Simulation summary

With r2SCAN, we obtain for a (1 0 0)-oriented surface of Al8Mo2Nb (C2/m) (9.1-Å-thick slab) a work function of 3.9 eV.
With rev-vdW-DF2, we obtain for Sb_Pt in 1T-platinum diselenide (P-3m1) (1/9 substitution) a substitution energy E_sub of 0.8 eV.
Calculations on a (1 0 1)-oriented surface of In4AuNi (P4/mmm) (3.7-Å-thick slab) with HSE12 yield a work function of 3.9 eV.
With r2SCAN, we obtain for a neutral Zr vacancy in Zr2Ta2WC5 (C2/m) (30-atom cell) an average displacement of first-nearest-neighbor atoms away from the defect site of 0.051 Å and a maximum host-atom displacement of 0.161 Å.
Calculations on a (0 1 0)-oriented surface of MnOF2 (P2_1/c) (7.4-Å-thick slab) with PBEsol yield a net magnetic moment μ of 1.0 μ_B/atom.
Calculations on Va_N^0 (site 2 of 4) in V2Ti3CN4 (I4mm) (50-atom host supercell) with PBEsol yield a DOS within ~0.4 eV of EF of 0.497 states/eV per atom.
With r2SCAN, we obtain for v_Cr^0 in CuCrS2 (copper chromium disulfide) (R3m) (28-atom cell, μi = μi(pure element)) (remark: doubtful: it includes the strain energy of another functional's geometry) an E_f of 3.2 eV.
With SCAN+rVV10, we obtain for a (0 1 0)-oriented surface of SnPdS (Pca2_1) (6.1-Å-thick slab) a computed band-gap energy of 0.0 eV.
Calculations on Fe (P6/mmm) with r2SCAN (remark: doubtful: it relaxed to a cell whose proportions differ from the given one's by over 8%) yield a cell volume per atom of 12 Å³ per atom. In the lab, Fe (Im-3m) shows a volume of 11.70 Å³/atom (8 K, diffraction).
With r2SCAN, we obtain for a (0 1 0)-oriented surface of CuAg5 (Amm2) (4.2-Å-thick slab) a DOS within ~0.2 eV of EF of 0.266 states/eV per atom.
Calculations on CuRuMo2 (P4mm) with PBEsol yield an enthalpy of formation of 0.2 eV per atom.
Calculations on Nb_Ti in RuTi2Sr3O9 (Cmmm) (1/4 substitution) with HSE06 yield a DOS within ~0.4 eV of EF of 0.010 states/eV per atom, a net spin magnetisation per cell of 3 μ_B and a maximum atom-resolved spin moment of 1.069 μ_B.
Calculations on v_Gd^0 in GdMg3 (Fm-3m) (supercell of 32 atoms, under magnesium-rich conditions) with MACE-MPA-0 (machine-learned potential) (remark: not the ground state) yield an E_f of 0.3 eV.
Calculations on Sn_Pt in PtTe (R-3m) (1/14 substitution) with r2SCAN yield a DOS within ~0.4 eV of EF of 0.443 states/eV per atom.
With r2SCAN, we obtain for Ga_Cd (site 2 of 2) in InCd2AgS4 (Cm) (1/8 substitution) an a of 15.11 Å, a cell parameter along the b axis of 4.159 Å, a unit-cell parameter c of 7.139 Å, an average of the 4 shortest interatomic distances from the doping site of 2.344 Å and a relative variation of the volume per atom of -0.662 %.
With PBEsol, we obtain for As substituting for N (site 2 of 3) in In4N3P (Pm) (1 in 12) a computed HOMO-LUMO energy gap ΔEHL of 0.000 eV.
With N12, we obtain for a (0001) film of Fe2Co3 (about 8 Å thick ({111} on the underlying cubic axes), with Ni for the outermost Co) a net magnetic moment μ of 1.8 μ_B/atom.
With r²SCAN+rVV10, we obtain for v_Ca^0 (14-fold site) in Ga3Ni2Ca3 (P-1) (32-atom cell, μi = μi(pure element)) an E_f of 2.4 eV.
Calculations on As substituting for Te (next to 3 Ta) in TaW3Se6Te2 (P3m1) (1 in 6) with r2SCAN yield a DOS within ~0.4 eV of EF of 0.242 states/eV per atom.
With SCAN, we obtain for S_Se^0 (site 5 of 5) in ordered BeZn2S0.5Se2.5 (P3m1) (48-atom host supercell) a computed largest spacing between adjacent energy levels near the Fermi level of 2.213 eV and a computed HOMO-LUMO energy gap ΔEHL of 2.213 eV.
With r2SCAN, we obtain for a (1 1 0)-oriented surface of Sc5As4Se (I4/m) (18.1-Å-thick slab) a surface formation energy of 1.2 J m-2.
With r2SCAN, we obtain for FePt5 (C2/m) a cell volume per atom of 15 Å³ per atom.
With HSE06, we obtain for In substituting for Ti in Ti2Pd3 (C2/m) (1 in 12) (remark: doubtful: it includes the strain energy of another functional's geometry) a substitution energy E_sub of -0.2 eV.
With PBEsol, we obtain for Ag_Pd (site 2 of 3) in Pd4ScLa2Sb3 (P-4m2) (25% Ag substitution) a DOS within ~0.4 eV of EF of 0.483 states/eV per atom.
With HSE06, we obtain for SnPdLu (P31m) a DOS within ~0.4 eV of EF of 0.328 states/eV per atom.
Calculations on Ge_O (3-fold site) in monoclinic zirconia (1/16 substitution) with r2SCAN yield a substitution energy E_sub of 9.9 eV.
Calculations on AuCuSn2 (P-3m1) with r2SCAN yield an a of 4.251 Å, a unit-cell parameter c of 15.91 Å, a crystallographic density Dx of 9.960 g cm⁻³, a nearest-neighbor distance averaged over all atoms of 2.673 Å and a minimum interatomic distance of 2.452 Å.
With PBEsol, we obtain for a (100)-oriented film of Ga2Mo2Hf (thickness: approx. 10 Å, indexing: ordered cell, substitution: Al for outermost Ga) a work function of 4.4 eV.
Calculations on Ti11Ca6SbO24 (Cm) with r2SCAN yield a DOS within ~0.4 eV of EF of 0.382 states/eV per atom.
With r2SCAN, we obtain for W5V4 (C2/m) a cell volume per atom of 15 Å³ per atom.
With HSE06, we obtain for a neutral Ge vacancy in SnGeSe4 (P-42c) (24-atom cell) a computed largest spacing between adjacent energy levels near the Fermi level of 1.755 eV and a computed HOMO-LUMO energy gap ΔEHL of 1.755 eV.
With r2SCAN, we obtain for v_Hf^0 (site 1 of 2) in a sheet of PtHf3S8 (36-atom cell, μi = μi(pure element)) an E_f of 8.0 eV.